Cd4HgS3Te2 (#160) by HISS+SOC → calculated band gap 0.32 eV
corundum V2O3 (R-3c), -2% biaxial strain in the (10-10) plane by MACE-MPA-0 (machine-learned potential) → V/N 10.5 Å³/atom [expt.: unstrained V2O3 (R-3c): volume = 9.91 Å³/atom (diffraction)]
Ag2Na2Se4Ti (#21) by r²SCAN → softest optical mode frequency at q = 0 (negative if unstable) -37.67 1/cm, average high-frequency dielectric constant 5.455, n∞ (orientational average) 2.336
GaO4Ta (#12) by r²SCAN (remark: doubtful) → mh* (harmonic average over directions) 2.636 m₀
VSi2 (Fddd), -0.5% biaxial strain in the (100) plane by DFT-LDA → average DOS within approximately ±0.2 eV of the Fermi level 0.491 states/eV per atom
Ir (#166) by GFN1-xTB (tight binding) → V/N 15.4 Å³/atom [expt.: Ir (Fm-3m): volume = 14.15 Å³/atom (diffraction)]
AlAuTi (#216) by GGA-PBEsol → VRH Poisson's ratio 0.305, isotropic aggregate VP 5.039 km/s, vt (polycrystal) 2.669 km/s, elastic Debye temperature θD 336.8 K
MgSr5 (#123), in the Ca5Mg lattice by DFT-LDA → average DOS within approximately ±0.2 eV of the Fermi level 1.210 states/eV per atom
GeRu5 (#164) by WC → average DOS within approximately ±0.2 eV of the Fermi level 1.183 states/eV per atom
Cd5S3SeTe (#44) by r²SCAN+D3(BJ) (remark: doubtful) → average high-frequency dielectric constant 6.237, n∞ (orientational average) 2.497
ZrIrLiAl (F-43m), on the lattice of ZrIrCuAl by HSE12s → average DOS within approximately ±0.2 eV of the Fermi level 0.862 states/eV per atom, mean Fermi velocity ⟨vF⟩ 2.772 10⁵ m/s
Cd3Hg2SSe4 (#160) by r²SCAN → cell length a 4.315 angstrom, unit-cell edge length c 52.84 angstrom, volumetric mass density 6.351 g/cm^3, average nearest-neighbor distance 2.629 angstrom